Calculated properties

- zinc-blende CdTe [F-43m], -0.8% uniaxial strain along [001]: DFT-r2SCAN (remark: without LO-TO splitting) highest optical phonon frequency at Γ 137 cm^-1; vs experimental value: unstrained CdTe (F-43m): highest zone-centre phonon 141 cm⁻¹ (Raman scattering)
- stishovite (silica) [P4₂/mnm], [110] axis strained uniaxially by -1.2%: BKS (force field) V/N 7.6 Å^3/atom; vs experimental value: unstrained SiO2 (P42/mnm): volume 7.77 Å³/atom (diffraction)
- SrPt₂As₂ [P4/nmm], (001) plane strained biaxially by -1.5%: DFT-PBEsol V/N 19.4 Å^3/atom
- MnFe₂Pt [Pmm2], [010] axis strained uniaxially by +3%: DFT-PBE DOS within ~0.2 eV of EF 0.736 states/eV per atom, spin polarisation in the vicinity of the Fermi level -27.04 %, largest atomic spin magnetic moment 3.434 μ_B, total energy per atom referenced to zero strain 2.418 meV per atom, uniaxial stress (tension positive) 1.340 GPa
- GeScSbTe₄, two-dimensional (2D) nanosheet: DFT (LDA) conduction-band effective mass 0.45 m_0
- TaVO5 [Pmm2], +4.5% shear strain between [010] and [001]: MACE-MPA-0 (machine-learned potential) total energy per atom referenced to zero strain 4.702 meV per atom, shearing stress (τ) 2.496 GPa
- ordered Sn₀.₅Si₀.₅O₂ [Cmmm], (001) plane strained biaxially by -1.5%: rigid-ion Morse (force field) total energy per atom referenced to zero strain 7.099 meV per atom, mean in-plane stress σ∥ (positive = tensile) -7.676 GPa
- HfPtS₄ [P2/m], (100) in-plane biaxial strain of +2%, no out-of-plane cell relaxation: PET-OMAD-S+D3(BJ) (machine-learned potential) total energy per atom referenced to zero strain 7.486 meV per atom, mean in-plane stress σ∥ (positive = tensile) 3.093 GPa